DFT results

chalcopyrite SnMgP₂ | MACE-MPA-0 (machine-learned potential) | ΔH_f: -0.33 eV atom⁻¹
GeHf₅N₈ [Pm, no. 6] | GGA-PBE (remark: without LO-TO splitting) | top zone-centre optical mode: 852 cm^-1
ordered In₀.₅Al₀.₅N [P3m1, no. 156], 5 GPa | GGA-PBEsol | a: 3.272 Å | c lattice constant: 5.406 Å | ρ: 5.625 g/cm^3 | mean nearest-neighbour distance: 1.936 Å | shortest In–neighbor distance in the first coordination shell: 2.078 Å | distance from In to its farthest first-shell neighbor: 2.154 Å
GeBi₂Sb₂Se₇ [P3̄m1, no. 164] | GLLB-SC | hole effective mass (harmonic mean over directions): 0.157 m₀
ZrSi₅C₆ [P3m1, no. 156] | GGA-PBEsol | cell volume per atom: 11.2 Å^3/atom
titanium dioxide (anatase) | GGA-PBE | a: 3.797 Å | c lattice constant: 9.698 Å | ρ: 3.794 g/cm^3 | mean nearest-neighbour distance: 1.945 Å; vs measured: a = 3.79, c = 9.51 Å (anatase), density 3.89 g/cm³ (anatase)
Ni₃Fe [Pmmm, no. 47] | DFT-LDA | total magnetic moment per atom: 1.05 μ_B/atom; vs measured: Fe0.25Ni0.75 (Pm-3m): saturation moment per atom 1.22 μB (single crystal, 300 K, atomically ordered, volume magnetization)
Ca2VPtO6 [C2/m] | GGA-PBE | cell volume per atom: 11.4 Å^3/atom
ZnSnO₃ (zinc metastannate) [R3m, no. 160], +1.2% (0001) biaxial strain | rev-vdW-DF2 | out-of-plane strain normal to (0001): -1.573 %
ReMoW₂S₈ [P3m1, no. 156], under +3% shear between [11̄00] and [0001] | rVV10 | mean density of states in a window of roughly ±0.4 eV centred on E_F: 0.315 states/eV per atom | elastic strain energy: 0.778 meV per atom | tangential stress: 0.428 GPa
CdSnO₃ (cadmium metastannate) [C2/m, no. 12], -1.2% (001) biaxial strain | GGA-PBEsol (remark: doubtful) | hole effective mass (harmonic mean over directions): 3.711 m₀
La2LuAlO6 [C2/m], -0.8% uniaxial strain along [001] | r²SCAN | distance from O to its farthest first-shell neighbor: 2.365 Å | mean transverse strain ε_trans: 0.269 %
Ga₂InYO₆ [R3, no. 146] | GW (G0W0 from PBE) | calculated smallest direct gap: 4.149 eV
Sn₂In₂Ag [Fmm2, no. 42] | BLYP | mean density of states in a window of roughly ±0.2 eV centred on E_F: 0.475 states/eV per atom
BaSr3F8 [R-3m] | WC (remark: doubtful) | hole effective mass (harmonic mean over directions): 2.857 m₀
hcp magnesium [P6₃/mmc, no. 194], +1.5% uniaxial strain parallel to [112̄0] | GGA-PBEsol | calculated bandgap: 0.00 eV; vs measured: unstrained Mg (hex, P63/mmc): band gap 0 eV (a metal, no gap)
ordered Si₀.₂₅Ge₀.₇₅ [P4̄m2, no. 115], +2.4% (001) biaxial strain | GFN1-xTB (tight binding) | elastic strain energy: 8.948 meV per atom | mean in-plane stress (negative in compression): 2.434 GPa
GeSiO4 [P63mc], at 20 GPa | PET-OMAD-S (machine-learned potential) | cell volume per atom: 16.8 Å^3/atom
ordered ZnS₀.₇₅Te₀.₂₅ [Cm, no. 8] | GLLB-SC (remark: doubtful) | hole effective mass (harmonic mean over directions): 0.373 m₀
In (indium) [I4̄3d, no. 220] | GGA-PBEsol | cell volume per atom: 25.7 Å^3/atom; vs measured: In (I4/mmm): volume 25.49 Å³/atom (diffraction)
Y₂MgTe₄ [P6̄m2, no. 187], +2% biaxial strain parallel to (0001), zero out-of-plane strain | GGA-PBE | average electron effective mass: 1.10 m₀
TiPbO₂Te [P4/mmm, no. 123] | r²SCAN | ρ: 7.417 g/cm^3 | mean nearest-neighbour distance: 2.361 Å | a: 4.094 Å | c lattice constant: 5.539 Å | average nearest-neighbor distance at the 2-coordinate Te site: 2.769 Å
Sn2Ti2S7Se [P3m1] | PBE+D3(BJ) | cell volume per atom: 20.8 Å^3/atom
VAsCl [Amm2] | PBE+D3(BJ) | cell volume per atom: 17.6 Å^3/atom
TaWHf₂O₈ [Cmmm, no. 65] | GGA-PBE (remark: doubtful) | mean density of states in a window of roughly ±0.4 eV centred on E_F: 0.499 states/eV per atom
HfCdRb₂Se₄ [P6̄m2, no. 187], -0.75% (0001) biaxial strain | SCAN (remark: doubtful) | mean density of states in a window of roughly ±0.2 eV centred on E_F: 0.489 states/eV per atom
Mo2Se3Te [P3m1] | GW (G0W0 from PBE) (remark: doubtful) | calculated smallest direct gap: 1.575 eV; vs measured: Mo2Se3Te (alloy, P63/mmc): optical gap 1.42 eV (1 layer, photoluminescence peak)
HfWSi₂O₈ [Pm, no. 6] | BLYP (remark: doubtful) | mean density of states in a window of roughly ±0.4 eV centred on E_F: 0.251 states/eV per atom
Co₃Ir [Pm3̄m, no. 221], in the TaCo₃ lattice | r²SCAN | calculated bandgap: 0.00 eV
VNbZnCdO₇ [P1, no. 1], -2% (001) biaxial strain | PBEsol0 | calculated bandgap: 5.16 eV
ordered Mg₀.₅Zn₀.₅S₀.₅Se₀.₅ [P3m1, no. 156] | GGA-PBE | cell volume per atom: 23.4 Å^3/atom
BaHfSb2 [I4/mmm] | DFT-LDA (remark: doubtful: it includes the strain energy of another functional's geometry) | ΔH_f: -0.65 eV atom⁻¹